{"formula": "La3Pt2Si6 (lanthanum platinum silicide)", "sg": "P-4m2", "xc": "DFT-r2SCAN", "enthalpy of formation [eV/atom]": -0.90}
{"formula": "Na9Sm6NbO16 (sodium samarium niobium oxide)", "sg": "P2/m", "xc": "DFT-r2SCAN", "enthalpy of formation [eV/atom]": -2.79}
{"formula": "Li2ZnS2 (lithium zinc sulfide)", "sg": "P-4m2", "xc": "r²SCAN+rVV10", "enthalpy of formation [eV/atom]": -1.26}
{"formula": "MnF3 (manganese fluoride)", "sg": "C2/c", "xc": "PBE+U", "enthalpy of formation [eV/atom]": -2.79, "experiment": "formation enthalpy -1071 kJ/mol (298.15 K)"}
{"formula": "NaLaCoWO6", "sg": "P2_1", "xc": "r²SCAN+U", "enthalpy of formation [eV/atom]": -2.53}
{"formula": "CsCeCuS3 (cesium cerium copper sulfide)", "sg": "Cmcm", "xc": "r²SCAN+rVV10", "enthalpy of formation [eV/atom]": -1.63}
{"formula": "luzonite (Cu3AsS4)", "xc": "DFT-r2SCAN", "enthalpy of formation [eV/atom]": -0.28, "experiment": "Cu3AsS4 (Pmn21): formation enthalpy -172.2 kJ/mol (powder, 298 K, EMF)"}
{"formula": "Zr-Cu-Be compound ZrCu3Be2", "sg": "P6/mmm", "xc": "DFT-r2SCAN", "enthalpy of formation [eV/atom]": -0.15}
{"formula": "L-SbOF", "xc": "DFT-r2SCAN", "enthalpy of formation [eV/atom]": -1.91}
{"formula": "Cs3LiBS4", "sg": "P-1", "xc": "DFT-PBE", "enthalpy of formation [eV/atom]": -1.05}
{"formula": "Na9Ba4O", "sg": "R3", "xc": "DFT-PBEsol", "enthalpy of formation [eV/atom]": -0.36}
{"formula": "CrTiN2 (chromium titanium nitride)", "sg": "Pmm2", "xc": "DFT-PBE", "enthalpy of formation [eV/atom]": -1.01}